## KCrOsO6 (P312), (11-20) surface, 5.1 Å film
PBEsol+DMFT results
remark: not the ground state
largest lasting moment of a d shell in the paramagnet: 1.075 μB
largest instantaneous moment of a d shell: 1.839 μB

## rhombohedral CoNi2Cu(11-20) surface (R-3m), 3.7 Å slab
r2SCAN+rVV10 results
magnetic moment: 0.9 μB per atom

## tetragonal PtAg3 (I4/mmm)
r2SCAN+SOC results
density of states within about 0.2 eV of the Fermi level: 0.291 states/eV per atom
mean Fermi velocity: 8.920 10⁵ m/s

## ordered WSe0.5Te1.5, substitutional As on the Te site (site 1 of 3) in a sheet, 1 out of 18
r2SCAN results
remark: doubtful
substitution energy: 0.9 eV

## orthorhombic ordered Hf1.5Zr0.5MoGe2 (Amm2)
r2SCAN results
formation energy: -0.7 eV per atom

## tetragonal ScHfIr2(100) surface (I4/mmm), 6.6 Å slab
r2SCAN results
calculated band gap: 0.0 eV

## monoclinic Cu3V2O8 (P21/c), substitutional Ru on the vanadium site, 1 out of 4
SOGGA11 results
remark: not the ground state; doubtful: the moment doesn't fit the electron count, so bands are partly filled on this k-mesh
net spin moment of the cell: 2.576 μB
largest spin moment on one atom: 0.516 μB

## tetragonal UCuPO (P4/nmm)
OFR2 results
density of states within about 0.2 eV of the Fermi level: 0.888 states/eV per atom
spin polarisation near the Fermi level: 92.01 %
largest spin moment on one atom: 1.954 μB
experimental value: ordered moment = 2.42 μB (for U, 2 K, neutron powder diffraction)

## enargite-type Cu3SbS4, substitutional Ga on the Cu site (site 2 of 2), 1 out of 12
HSE06 results
substitution energy: -0.3 eV

## AlB2-type YB2 (P6/mmm), substitutional Cl on the B site, 1 out of 16
PBEsol results
density of states within about 0.4 eV of the Fermi level: 0.269 states/eV per atom

## cubic Ir7Ga (Fm-3m), neutral missing Ga atom, gallium-rich, 32 atoms/cell
SevenNet-0 (machine-learned potential) results
formation energy: 2.5 eV

## tetragonal BaZn2AlSn(100) surface (I4mm), 11.5 Å slab
r2SCAN results
surface energy: 0.8 J/m²

## tetragonal Fe4Co5(110) surface (I4/mmm), 11.9 Å slab
LDA results
remark: doubtful: it includes the strain energy of another functional's geometry
surface energy: 2.9 J/m²

## triclinic InZnBr3 (P1), substitutional Ag on the Zn site (site 1 of 2), 1 out of 6
PBEsol results
lattice constant a: 6.321 Å
lattice constant b: 6.669 Å
lattice constant c: 8.392 Å
mean distance from the doped site to its 4 nearest neighbours: 2.657 Å
change in volume per atom: -3.439 %

## Y6Al2C (Fm-3m), (111) surface, 16.6 Å film
PET-OMat-S (machine-learned potential) results
surface energy: 0.9 J/m²

## KAuCdS2 (P2/c), (010) surface, 10.7 Å film
HISS results
electron affinity: 2.3 eV

## tetragonal FePdP(100) surface (P4/nmm), 5.4 Å slab
PBEsol+DMFT results
calculated band gap: 0.0 eV

## trigonal AuCu3Sn2Bi2(11-20) surface (P3m1), 8.6 Å slab
PBEsol results
density of states within about 0.2 eV of the Fermi level: 0.451 states/eV per atom

## HgGePAs (Cc)
MACE-MPA-0 (machine-learned potential) results
elastic Debye temperature: 190.8 K

## hexagonal Ag5Se(10-10) surface (P-62m), 4.4 Å slab
HISS results
work function: 4.1 eV

## YZrP2 (R-3m), (10-10) surface, 8.8 Å film
r2SCAN results
work function: 3.9 eV

## TaNb5C6 (P-3m1), P substituting for C (site 3 of 3), 1 in 24
r2SCAN results
density of states within about 0.4 eV of the Fermi level: 0.320 states/eV per atom

## InGeGaTe3 (P3m1), (11-20) surface, 6.3 Å film
HSE06 results
remark: doubtful: this k-mesh is coarse for a metal
ionization energy: 4.5 eV

## tetragonal ordered AcOBr0.75Cl0.25 (I4mm)
r2SCAN results
electron effective mass: 0.51 electron masses